First-principles data

With SCAN, we obtain for CTiO4 in Cmmm (remark: without LO-TO splitting) a top optical phonon of 876 cm⁻¹.

Calculations on anatase HfO2 in I41/amd with DFT (PBE) (remark: without LO-TO splitting) yield a top optical phonon of 639 cm⁻¹. When HfO2 (monoclinic, P21/c) is measured, the highest zone-centre phonon is 774 cm⁻¹ (highest Raman-active mode, Raman spectroscopy).

Calculations on Ca2SrF6 in P-3m1, #164 with r2SCAN meta-GGA (remark: without LO-TO splitting) yield a top optical phonon of 401 cm⁻¹.

Calculations on HfTaC2 in P4/mmm (at 10 GPa) with DFT (PBE) (remark: without LO-TO splitting) yield a top optical phonon of 656 cm⁻¹.

With DFT (PBEsol), we obtain for SbGaN2 in P3m1, #156 (remark: without LO-TO splitting) a top optical phonon of 651 cm⁻¹.

With optB88-vdW, we obtain for AlB2-type NbB2 (remark: without LO-TO splitting) a top optical phonon of 750 cm⁻¹.

Calculations on ordered Cd0.5Hg0.5Br2 in P-4m2, #115 ((001) biaxial strain, ε = -1%) with PBE+D3(BJ) (remark: without LO-TO splitting) yield a top optical phonon of 192 cm⁻¹.

Calculations on AlTiLa2S6 in P4/mmm, #123 with MACE-MPA-0 (machine-learned potential) (remark: without LO-TO splitting) yield a top optical phonon of 398 cm⁻¹.

With PET-OMat-S+D3(BJ) (machine-learned potential), we obtain for CuPt-type In0.5Ga0.5P (at 3 GPa) (remark: without LO-TO splitting) a top optical phonon of 373 cm⁻¹. As measured, In0.5Ga0.5P (alloy, F-43m) at ambient pressure has a highest zone-centre phonon of 372 cm⁻¹ (infrared transmission).

With MACE-MPA-0 (machine-learned potential), we obtain for NbLaSr2O6 in Amm2, #38 (remark: without LO-TO splitting) a top optical phonon of 797 cm⁻¹.

Calculations on LiInO in P-42m, #111 with DFT (PBEsol) (remark: without LO-TO splitting) yield a top optical phonon of 671 cm⁻¹.

With DFT-LDA, we obtain for CdI2-type PtSe2 (at 0.5 GPa) (remark: without LO-TO splitting) a top optical phonon of 220 cm⁻¹.